First-principles data

When LiIn3AlP3TeS [Imm2] is calculated with HSE, the calculated band gap is 1.3 eV.
We ran DD-RSH-CAM with spin-orbit coupling on La4Sc3AlO12 [P-1] and found that its calculated band gap is 7.1 eV.
Experiment gives HgS (P3221) a band gap of 2.0 eV (red form). We ran HSE on α-mercury sulfide and found that its calculated band gap is 2.2 eV.
We ran HSE on CsGaP [Immm] and found that its calculated band gap is 0.4 eV.
We ran HSE on Ag2HgSnTe2Se2 [C2] and found that its calculated band gap is 0.5 eV.
We ran HSE on In4B9Se9 [P-1] and found that its calculated band gap is 1.7 eV.
When ScPO4 (I41/amd) is measured, the optical gap is 7.5 eV (powder, exciton peak in VUV luminescence excitation spectrum). We ran DD-r²SCANH on zircon-type scandium phosphate and found that its calculated band gap is 8.3 eV.
We ran r²SCAN on CrTiO3 [R3c] and found that its calculated band gap is 0.0 eV.
When LiHf4TiCo5Sb4Te2 [P3m1] is calculated with HSE, the calculated band gap is 0.3 eV.
We ran HSE on Cs2CdGeTe4 [Fddd] and found that its calculated band gap is 1.5 eV.
When thorium ditelluride [R-3m] is calculated with HSE06+D3, the calculated band gap is 1.2 eV.
We ran HSE on Rb2Li2Mg3H4F6 [I4/mmm] and found that its calculated band gap is 6.1 eV.